{"formula": "Mn4Ir7Ge6", "sg": "Im-3m", "xc": "DFT (PBEsol)", "largest atomic moment [μB]": 3.72, "magnetisation [T]": 0.00, "size of the spin polarisation at Fermi level [%]": 0.00, "lead of parallel spins over the best other order [meV per magnetic atom]": -39, "experimental value": "ordered moment 4.11 μB (for Mn, 10 K, neutron powder diffraction)"}
{"formula": "orthorhombic Fe4Sb2O9", "sg": "#55", "xc": "r2SCANh", "largest atomic moment [μB]": 3.94, "magnetisation [T]": 0.00, "lead of parallel spins over the best other order [meV per magnetic atom]": -204}
{"formula": "orthorhombic AcSi", "sg": "#63", "xc": "DFT (r2SCAN)", "largest atomic moment [μB]": 0.14, "magnetisation [T]": 0.00, "size of the spin polarisation at Fermi level [%]": 0.00}
{"formula": "VGaGe", "sg": "Fdd2", "xc": "DFT (r2SCAN)", "largest atomic moment [μB]": 1.06, "magnetisation [T]": 0.00, "size of the spin polarisation at Fermi level [%]": 0.00, "lead of parallel spins over the best other order [meV per magnetic atom]": -18}